With PET-OMat-S (machine-learned potential), we obtain for the tantalum vanadium carbide TaVC (#156) a V/N of 12 Å3/atom.

Experiment gives unstrained SrO (Fm-3m) a volume of 17.18 Å³/atom (diffraction). Calculations on rocksalt strontium monoxide (-1% (001) biaxial strain) with GGA-PBE yield a V/N of 17 Å3/atom.

Experimentally, TaB2 (P6/mmm) has a volume of 8.81 Å³/atom (diffraction). Calculations on AlB2-type tantalum diboride with PET-OMAD-S (machine-learned potential) yield a V/N of 9 Å3/atom.

With LDA, we obtain for the Nb-W compound NbW (#221) (1/1 SL) a V/N of 16 Å3/atom.

With LDA, we obtain for the lithium palladium antimonide Li2PdSb (#216) a V/N of 15 Å3/atom.

Measurements on TiCu2Al (Fm-3m) at ambient pressure find a volume of 13.66 Å³/atom (diffraction). Calculations on TiCu2Al (Fm-3m) (at 8 GPa) with EAM (force field) yield a V/N of 13 Å3/atom.

With EAM (force field), we obtain for the Ag-Al compound AgAl6 (#148) a V/N of 17 Å3/atom.

Calculations on TiGeO4 (#65) with GGA-PBEsol yield a V/N of 10 Å3/atom.

In the lab, LiF (Fm-3m) at ambient pressure shows a volume of 8.17 Å³/atom (diffraction). Calculations on lithium fluoride (LiF) (#225) (under 1.5 GPa) with PBE+D3(BJ) yield a V/N of 8 Å3/atom.

In the lab, BeF2 (P3121) shows a volume of 11.21 Å³/atom (100 K, diffraction). Calculations on alpha-quartz BeF2 (P3121) with GGA-PBEsol (remark: doubtful) yield a V/N of 11 Å3/atom.

Calculations on VMoC (P3m1) with PET-OMat-S (machine-learned potential) yield a V/N of 12 Å3/atom.

With r²SCAN, we obtain for GaBP2 (P3m1) a V/N of 16 Å3/atom.

In experiments on unstrained Sn (Fd-3m), the volume is 34.19 Å³/atom (diffraction). With r²SCAN, we obtain for alpha-elemental tin (#227) (+1.5% (110) biaxial strain) a V/N of 36 Å3/atom.

With r²SCAN, we obtain for the Re-Ga compound Re3Ga (#223) a V/N of 15 Å3/atom.

Measurements on CuI (P63mc) find a volume of 28.51 Å³/atom (diffraction). Calculations on β-cuprous iodide (#186) with GGA-PBE yield a V/N of 29 Å3/atom.

Calculations on L12 PtAu3 with PET-OMAD-S (machine-learned potential) yield a V/N of 16 Å3/atom.